According to PBEsol, VMn₂ intermetallic (No. 139) has a volume of 11.1 Å³/atom.
At the PET-MAD-S 1.6+D3(BJ) (machine-learned potential) level, AsSeCl (No. 156) (at p = 2 GPa) shows a volume of 22.4 Å³/atom.
According to HSE06, LaPdMnGe2 (I-4m2) (at 5 GPa) has a volume of 18.8 Å³/atom.
According to PET-OMat-S (machine-learned potential), Hf₂SnSiO₈ (No. 12) has a volume of 11.4 Å³/atom.
According to r2SCAN, CuAg₂SbTe₄ (No. 121) (uniaxially strained by -1% along [100]) has a volume of 31.3 Å³/atom.
At the HISS+SOC level, Zn₄CdSe₂Te₃ (No. 160) (uniaxially strained by -2% along [1-100]) shows a volume of 27.0 Å³/atom.
According to PET-MAD-S 1.6+D3(BJ) (machine-learned potential), TeCl₃ (No. 8) has a volume of 29.6 Å³/atom.
At the LDA level, MgRbH₂Cl (No. 123) shows a volume of 17.4 Å³/atom.
According to PBEsol, KLaS₂ (potassium lanthanum sulfide) (No. 194) has a volume of 28.2 Å³/atom. Experiment gives KLaS2 (R-3m) a volume of 28.79 Å³/atom (300 K, diffraction).
According to BEEF-vdW, Sb₃AsS₂Se₄ (No. 8) has a volume of 29.2 Å³/atom.
According to HSE06, chalcopyrite AIS (No. 122) (uniaxially strained by +2% along [100]) has a volume of 24.9 Å³/atom. In the lab, unstrained AgInS2 (I-42d) shows a volume of 24.16 Å³/atom (diffraction).
At the r2SCAN level, Zn₄SSeTe₂ (No. 25) shows a volume of 20.6 Å³/atom.
According to PBEsol, RuPtGa2 (P4/mmm) has a volume of 13.9 Å³/atom.
According to r2SCAN, KNaTeBr6 (P312) (+1% uniaxial strain along [11-20]) has a volume of 36.7 Å³/atom.
According to HSE06+D3(BJ), Ge2STeSe2 (Cm) has a volume of 28.4 Å³/atom.
According to SCAN+rVV10, cesium potassium hydride (Cs₄KH₅) (No. 166) has a volume of 29.3 Å³/atom.
According to PET-OMat-S+D3(BJ) (machine-learned potential), ZnAl₂Se₄ (zinc aluminum selenide) (No. 121) has a volume of 23.4 Å³/atom. As measured, ZnAl2Se4 (I-4) has a volume of 23.58 Å³/atom (diffraction).
According to r2SCAN+SOC, barium copper phosphide (BaCu₄P₂) (No. 166) has a volume of 16.6 Å³/atom.
At the PBEsol level, Ta₂Cs₂TeSSe₄ (No. 1) shows a volume of 29.8 Å³/atom.
At the HISS level, B₄N₂PAs (No. 156) shows a volume of 9.0 Å³/atom.
At the PBEsol level, MgPtCuGa intermetallic (No. 216) shows a volume of 14.4 Å³/atom.
According to optB88-vdW, lanthanum iridium antimonide (LaIrSb) (No. 194) has a volume of 25.1 Å³/atom.
At the HSE06 level, Ac₄SeS₃Te₂ (No. 8) shows a volume of 33.9 Å³/atom.
According to LDA, hafnium vanadium carbide (Hf₃VC₄) (No. 221) has a volume of 11.2 Å³/atom.
At the PBEsol level, AlLiRbCsH₆ (No. 156) shows a volume of 14.9 Å³/atom.
According to rMS-RPBEl, V2WB6 (R-3m) has a volume of 8.2 Å³/atom.
At the MACE-MPA-0 (machine-learned potential) level, magnesium cadmium zinc selenide (MgCd₂ZnSe₄) (No. 160) shows a volume of 27.8 Å³/atom.
At the PET-OMat-S (machine-learned potential) level, iron gallium silicide (FeGa₂Si) (No. 194) (biaxial ε_∥ = -2.4%, (0001) plane) shows a volume of 13.4 Å³/atom.
According to r2SCAN, YB₂C₂ (No. 140) has a volume of 10.2 Å³/atom.
According to r2SCAN, SnGeO₄ (No. 119) (at p = 5 GPa) has a volume of 11.7 Å³/atom.
According to r2SCAN, Ti₂Nb₂VFe intermetallic (No. 12) has a volume of 16.0 Å³/atom.
At the HSE06 level, tantalum palladium phosphide (TaPd₂P₂) (No. 164) shows a volume of 15.6 Å³/atom.